DFT (r2SCAN) predicts that ScMgNb₂Al₃ intermetallic (P6̄m2, hexagonal) has a net spin moment of 0.00 μB per atom.

r2SCAN+rVV10 gives In2Se3 (R3m) a computed band gap E_g of 0.95 eV. Experimentally, it has a band gap of 1.25 eV (alpha (3R), rhombohedral layered, 300 K, scanning tunnelling spectroscopy).

r2SCAN+D4 predicts that the (0001) face of TaWSe₄ (tantalum tungsten selenide) (P3m1, trigonal) has an E_surf of 0.16 J m⁻².

DFT (r2SCAN) gives a neutral Cu vacancy in Hf₃Pt₂CuInSn₂ (P3m1, trigonal) a net magnetic moment of the vacancy supercell relative to the pristine supercell of 0.00 Bohr magnetons.

DFT (r2SCAN) gives Fe₂CoNiAs₈ (iron cobalt nickel arsenide) (P1̄, triclinic) a net spin moment of 0.02 μB per atom.

r2SCAN+rVV10 gives the (101̄3) face of WMoSe₂S₂ (P6̄m2, hexagonal) (remark: may be polar) an E_surf of 1.22 J m⁻².

DFT (r2SCAN) predicts that Be6Al2O9 (P-31m) has a net spin moment of 0.00 μB per atom.

DFT (r2SCAN) predicts that the (110) face of Hg₃ZnS₄ (mercury zinc sulfide) (I4̄2m, tetragonal) has an E_surf of 0.31 J m⁻².